Simulation summary

| compound | space group | system | method | remark | result | expt. |
|---|---|---|---|---|---|---|
| ordered Ta0.5Nb0.5As0.5P0.5 | No. 44 | (010) facet, film thickness 3.4 Å | optB88-vdW | doubtful: the gap is so narrow that the bands may be crossed or inverted | calculated minimum direct energy gap 0.047 eV | - |
| Sc3In4GaBAl3N12 | No. 143 | - | PBEsol | - | polycrystalline longitudinal sound velocity 7.068 km s⁻¹; v_t (polycrystal) 3.643 km s⁻¹; Debye temperature derived from elastic moduli 523.4 K | - |
| SbAs7 | Pm | neutral As vacancy (site 4 of 7), 64-atom cell | PBE+D3(BJ) | - | average outward breathing displacement of the defect's nearest neighbours -0.102 Å; maximum host-atom displacement 0.387 Å | - |
| rocksalt SrS | - | Ba_Sr, 1 out of 16 | PW91 | - | calculated largest spacing between adjacent energy levels near the Fermi level 2.493 eV; calculated energy gap between occupied and unoccupied states 2.493 eV | undoped SrS (Fm-3m): band gap = 4.1 eV |
| NaCl-type ScBi | - | (110) facet, film thickness 10.5 Å | PBEsol | - | mean NN distance 2.928 Å; z_max − z_min of the slab's atomic positions 8.923 Å; shortest interatomic contact 2.851 Å | - |
| ZrTa2 | No. 139 | - | WC | - | near-Fermi-level density of states (DOS, window half-width ≈ 0.2 eV) 1.272 states/eV per atom; average Fermi velocity 3.726 10⁵ m/s | - |
| L12 MnNi3 | No. 221 | (111) facet, film thickness 8.1 Å | LDA | doubtful: it includes the strain energy of another functional's geometry | E_surf 2.66 J/m² | - |
| orthorhombic SnSe | No. 62 | free-standing 2D crystal, 2-layer | HSEsol | - | calculated minimum direct energy gap 1.428 eV | bulk SnSe (orthorhombic, Pnma): smallest direct gap = 1.2 eV (300 K) |
| W4SSe7 | P3m1 | neutral W vacancy (site 3 of 4), 36-atom cell | PBE+D3(BJ) | doubtful | cell spin magnetic moment 0.237 μ_B; maximum spin magnetic moment on a single atom 0.046 μ_B | - |
| HfZrC | No. 31 | Ti_Hf, 1 out of 8 | r2SCAN | - | near-Fermi-level density of states (DOS, window half-width ≈ 0.4 eV) 0.585 states/eV per atom | - |
| RbKS3 | No. 36 | (100) facet, film thickness 14.7 Å | HSE06@PBE | - | calculated band gap 2.41 eV | - |
| ScVMnCo | P4mm | - | PBEsol | - | lowest Γ-point phonon frequency excluding acoustic modes (imaginary reported as negative) 114.3 cm^-1 | - |